HfSi3C4 (P3m1), at 3 GPa; PBEsol; volume 11.5 Å³/atom
tetragonal Pb₄Sb₂O (I4/mmm); PBEsol; volume 28.1 Å³/atom
hexagonal Hf₆NiSb₂ (P-62m), (0001) in-plane biaxial strain of +0.5%; PET-OMat-S (machine-learned potential); volume 20.9 Å³/atom
CoPd3Si8 (Pmmm); MACE-MPA-0 (machine-learned potential); volume 15.4 Å³/atom
monoclinic ordered GaP₀.₂₅As₀.₇₅ (Pc); PBEsol; volume 22.0 Å³/atom
rhombohedral SrAl₂PbO₆ (R32); PBE; volume 11.0 Å³/atom
rhombohedral Pb₄Sn₃Se₇ (R-3m), (0001) in-plane biaxial strain of +1%; vdW-DF; volume 31.7 Å³/atom
trigonal Sc₂InN₃ (P-3m1), +2% uniaxial deformation along [0001]; LDA; volume 11.4 Å³/atom
orthorhombic TaW₂ (Fmmm), -1% uniaxial deformation along [100]; SevenNet-l3i5 (machine-learned potential); volume 16.7 Å³/atom
hexagonal In₂NP (P-6m2); rev-vdW-DF2; volume 21.5 Å³/atom
trigonal W₃MoS₂Se₆ (P3m1), (0001) in-plane biaxial strain of -0.8%; PBE+D3(BJ); volume 18.9 Å³/atom
monoclinic InGa₂Al₃As₆ (Cm), (001) in-plane biaxial strain of -1.5%; PBEsol; volume 23.3 Å³/atom
rock-salt InN (Fm-3m); LDA; volume 12.2 Å³/atom [observed: InN (P63mc): volume = 15.39 Å³/atom (diffraction)]
orthorhombic PtCuSn₂ (Pnnm), (001) in-plane biaxial strain of -1.5%; PBE; volume 19.7 Å³/atom
monoclinic LiSb₃O₈ (P2₁/c); PBEsol; volume 11.4 Å³/atom [observed: volume = 11.20 Å³/atom (diffraction)]
orthorhombic Ta₃SbSe₁₆I₂ (F222); PET-OMat-S (machine-learned potential); volume 29.7 Å³/atom